Compound	Space group	Case	Functional	Average volume per atom [Å³/atom]	observed
IrRu8	I4/mmm	-	SevenNet-l3i5 (machine-learned potential)	14	-
Cr4Mo3	C2/m	-	DFT (PBEsol)	13	-
Zr3Ti2Si3	Cmcm	+1% biaxial strain in the (100) plane	DFT (PBEsol)	18	-
B20 RhSn	-	at 4.5 GPa	DFT (r2SCAN)	17	RhSn (P213) at ambient pressure: volume = 16.92 Å³/atom (diffraction)